Simulation summary

[r2SCAN+rVV10] Heusler NbNi2Sn(110) surface, 13.0 Å thick: average DOS within approximately ±0.2 eV of the Fermi level = 0.537 states/eV per atom
[HSE] YBiO3(0001) surface in No. 148, 9.8 Å thick: computed direct gap Eg,dir = 3.855 eV; vs measured: YBiO3 (defective fluorite-type cubic, Fm-3m): smallest direct gap = 3.6 eV (film, spectroscopic ellipsometry and optical transmission)
[r²SCAN] Fe4PdNi5 in Pmmm, (110) surface, 8.2 Å film (remark: doubtful: it includes the strain energy of another functional's geometry): surface energy γ = 2.10 J/m2
[HSE] ordered LaTe0.75S0.25(11-20) surface in No. 166, 4.4 Å thick (remark: doubtful: it includes the strain energy of another functional's geometry): surface energy γ = 0.74 J/m2
[HSE03] TiSi2-type RuAl2(010) surface, 10.0 Å thick (remark: doubtful: it includes the strain energy of another functional's geometry): surface energy γ = 2.66 J/m2
[GGA-PBEsol] Sn8Ge3Si5 in Pm, As substituting for Si (site 3 of 5), 1 in 10: average DOS within approximately ±0.4 eV of the Fermi level = 0.173 states/eV per atom
[SevenNet-0 (machine-learned potential)] YCuOSe in No. 129: minimum optical phonon frequency ω_min at the Γ point (imaginary modes negative) = 43.72 1/cm
[GGA-PBEsol] CaCu2In in No. 51: minimum optical phonon frequency ω_min at the Γ point (imaginary modes negative) = 67.60 1/cm
[GGA-PBEsol] Ca5Au2 in No. 15: E_form = -0.53 eV atom⁻¹
[PET-OMAD-S (machine-learned potential)] Ca2Cu2Sn in C2/c: E_form = -0.37 eV atom⁻¹
[vdW-DF-cx] Cd4Hg2S5Se in P3m1, Bi substituting for Hg (next to 1 S and 3 Se), 1 in 6 (remark: doubtful: it includes the strain energy of another functional's geometry): substitution energy = 0.77 eV
[r2SCAN+rVV10] BaLa2RuO6 in No. 148: maximum spin magnetic moment on a single atom = 1.356 μB
[r²SCAN] BaPdGa in No. 194: E_form = -0.63 eV atom⁻¹
[r²SCAN] BaPdZnAl(11-20) surface in No. 160, 4.4 Å thick: ⟨dNN⟩ = 2.686 angstrom, height difference between the highest and lowest nuclei in the film = 2.638 angstrom, separation of the closest pair of atoms = 2.431 angstrom
[TASK] Li2CaBr4(110) surface in No. 12, 12.1 Å thick: E_vac − E_CBM = 0.94 eV
[optB88-vdW] Hf2Nb3C2N3(100) surface in No. 12, 9.2 Å thick (remark: doubtful: it includes the strain energy of another functional's geometry): surface energy γ = 3.88 J/m2